compound, space group, case, theory, result, experimental value
YCoSi (yttrium cobalt silicide), P4/nmm, -, DFT (PBEsol), cell parameter a 3.903 Å; length of lattice vector c 6.637 Å, -
Au7In6Sn2, R3, -, DFT (r2SCAN), cell parameter a 7.807 Å; length of lattice vector c 20.05 Å, -
LuHCl, R-3m, -, r2SCAN+D3(BJ), cell parameter a 3.609 Å; length of lattice vector c 26.87 Å; theoretical density 6.950 g cm⁻³; average distance from each atom to its closest neighbor 2.298 Å; mean interlayer distance 8.955 Å, -
α-arsenic telluride, -, "Rh(As) (3-fold site), on 1 of 12 sublattice sites", rVV10, "cell parameter a 14.40 Å; b-axis length 4.107 Å; length of lattice vector c 10.25 Å; doped-site bond distance d_avg, averaged over the 3 nearest neighbours 2.672 Å; relative change in volume per atom -1.545 %", -
cubic perovskite strontium ferrate(IV), Pm-3m, "Ge(Fe), with 12.5% germanium", DFT (r2SCAN), "cell parameter a 3.829 Å; doped-site bond distance d_avg, averaged over the 6 nearest neighbours 1.898 Å; relative change in volume per atom 0.183 %", -
Ga6NP3As2, Pm, -, DFT (r2SCAN), cell parameter a 6.584 Å; b-axis length 3.804 Å; length of lattice vector c 9.281 Å, -
ZrTi2SnS8 (zirconium titanium tin sulfide), P3m1, -, r2SCAN+D3(BJ), cell parameter a 3.546 Å; length of lattice vector c 23.44 Å, -
Ag2AuSn4 intermetallic, C2/m, -, DFT (r2SCAN), cell parameter a 7.782 Å; b-axis length 4.472 Å; length of lattice vector c 10.06 Å; theoretical density 8.711 g cm⁻³; average distance from each atom to its closest neighbor 2.837 Å; mean bond length at the Ag site for 8-fold coordination 2.924 Å, -
La2ScIr4Ga3 intermetallic, C222, "Y(La), on 1 of 6 sublattice sites", DFT (r2SCAN), "cell parameter a 5.977 Å; b-axis length 5.984 Å; length of lattice vector c 10.83 Å; doped-site bond distance d_avg, averaged over the 17 nearest neighbours 3.345 Å; relative change in volume per atom -0.838 %", -
ZrIn2Al intermetallic, I4/mmm, -, DFT (r2SCAN), cell parameter a 4.137 Å; length of lattice vector c 9.643 Å, -
nickel cobalt sulfide (NiCo2S4), I4_1/amd, "Fe(Ni), on 1 of 4 sublattice sites", DFT (r2SCAN), "cell parameter a 6.574 Å; length of lattice vector c 9.280 Å; doped-site bond distance d_avg, averaged over the 4 nearest neighbours 2.120 Å; relative change in volume per atom -0.093 %", -
La5RuTe4, I4/m, -, DFT (r2SCAN), cell parameter a 10.10 Å; length of lattice vector c 6.574 Å; theoretical density 6.463 g cm⁻³; average distance from each atom to its closest neighbor 2.992 Å; shortest interatomic distance 2.751 Å, -
RbH3O2, Cmc21, "Na substituting for Rb, 1 in 6", hybrid DFT (HSE06), "cell parameter a 4.116 Å; b-axis length 11.43 Å; length of lattice vector c 5.871 Å; doped-site bond distance d_avg, averaged over the 22 nearest neighbours 2.983 Å; relative change in volume per atom -3.323 %", -
Hf3Se, Cmcm, -, DFT (r2SCAN), cell parameter a 3.564 Å; b-axis length 10.23 Å; length of lattice vector c 8.770 Å; theoretical density 12.76 g cm⁻³; average distance from each atom to its closest neighbor 2.752 Å; shortest interatomic distance 2.726 Å, -
ScCuIn intermetallic, P6_3/mmc, "Hf(Sc), on 1 of 12 sublattice sites", DFT (r2SCAN), "cell parameter a 4.510 Å; length of lattice vector c 6.346 Å; doped-site bond distance d_avg, averaged over the 14 nearest neighbours 3.028 Å; relative change in volume per atom -0.347 %", -
corundum-type vanadium sesquioxide, -, -, DFT (r2SCAN), cell parameter a 4.973 Å; length of lattice vector c 14.01 Å, "a = 4.952, c = 14.005 Å (corundum, 298 K)"
SnGeSi6, Amm2, -, DFT (r2SCAN), cell parameter a 3.964 Å; b-axis length 7.936 Å; length of lattice vector c 11.23 Å, -
AlB2N3, P-4m2, "Si(B) (site 2 of 2), with 12.5% silicon", DFT (r2SCAN), "cell parameter a 2.761 Å; length of lattice vector c 11.91 Å; doped-site bond distance d_avg, averaged over the 4 nearest neighbours 1.742 Å; relative change in volume per atom 4.193 %", -
CdSnPSb, I2_12_12_1, "In(Sn), on 1 of 8 sublattice sites", DFT (r2SCAN), "cell parameter a 6.136 Å; b-axis length 6.245 Å; length of lattice vector c 12.47 Å; doped-site bond distance d_avg, averaged over the 4 nearest neighbours 2.698 Å; relative change in volume per atom -0.226 %", -
WSTe, P-6m2, "P(Te), on 1 of 8 sublattice sites", r2SCAN+D3(BJ), "cell parameter a 3.286 Å; length of lattice vector c 13.39 Å; doped-site bond distance d_avg, averaged over the 3 nearest neighbours 2.424 Å; relative change in volume per atom -2.363 %", -
chalcopyrite silver aluminum sulfide, -, "Sn(Ag), on 1 of 8 sublattice sites", DFT (r2SCAN), "cell parameter a 5.860 Å; length of lattice vector c 10.13 Å; doped-site bond distance d_avg, averaged over the 4 nearest neighbours 2.786 Å; relative change in volume per atom 2.382 %", -
CrRhPt14 intermetallic, P4/mmm, "Zn(Pt) (site 5 of 5), on 1 of 28 sublattice sites", DFT (PBEsol), "cell parameter a 5.500 Å; length of lattice vector c 7.783 Å; doped-site bond distance d_avg, averaged over the 12 nearest neighbours 2.725 Å; relative change in volume per atom -0.369 %", -
Co3Pt5, P4/mmm, -, DFT (PBEsol), cell parameter a 2.692 Å; length of lattice vector c 14.90 Å; theoretical density 17.72 g cm⁻³; average distance from each atom to its closest neighbor 2.598 Å; shortest interatomic distance 2.587 Å, -
scheelite-type LuVO4, I41/a, "Cd substituting for V, 1 in 4", DFT (r2SCAN), "cell parameter a 5.106 Å; length of lattice vector c 11.04 Å; doped-site bond distance d_avg, averaged over the 4 nearest neighbours 2.132 Å; relative change in volume per atom 5.990 %", -
Fe3ZnAl4 intermetallic, P4/mmm, -, DFT (r2SCAN), cell parameter a 4.042 Å; length of lattice vector c 6.274 Å, -
Sr3ScTa2O9, P-3m1, -, DFT (r2SCAN), cell parameter a 5.718 Å; length of lattice vector c 7.001 Å, -
ilmenite-type zinc metatitanate, R-3, -, hybrid DFT (HSE06), cell parameter a 5.067 Å; length of lattice vector c 13.91 Å, "a = 5.078, c = 13.924 Å (single crystal, single-crystal X-ray diffraction)"
In5Ga3As8, Pm, "Te substituting for As (site 4 of 8), 1 in 16", DFT (r2SCAN), "cell parameter a 7.364 Å; b-axis length 4.247 Å; length of lattice vector c 13.98 Å; doped-site bond distance d_avg, averaged over the 4 nearest neighbours 2.852 Å; relative change in volume per atom 2.566 %", -
Na2Mn3Cl8, R-3m, -, DFT (r2SCAN), cell parameter a 7.416 Å; length of lattice vector c 19.55 Å, "a = 7.456, c = 19.591 Å (diffraction)"
La2ScRh4Si3 (lanthanum scandium rhodium silicide), C222, -, DFT (r2SCAN), cell parameter a 5.879 Å; b-axis length 5.880 Å; length of lattice vector c 10.60 Å, -
Y8PtGe3Te4, R-3m, -, DFT (r2SCAN), cell parameter a 8.453 Å; length of lattice vector c 21.37 Å, -
AgRa2ReO6 (silver radium rhenium oxide), Fm-3m, -, DFT (r2SCAN), cell parameter a 8.554 Å; theoretical density 8.937 g cm⁻³; average distance from each atom to its closest neighbor 2.169 Å; mean shortest distance from O to any other atom 1.890 Å, -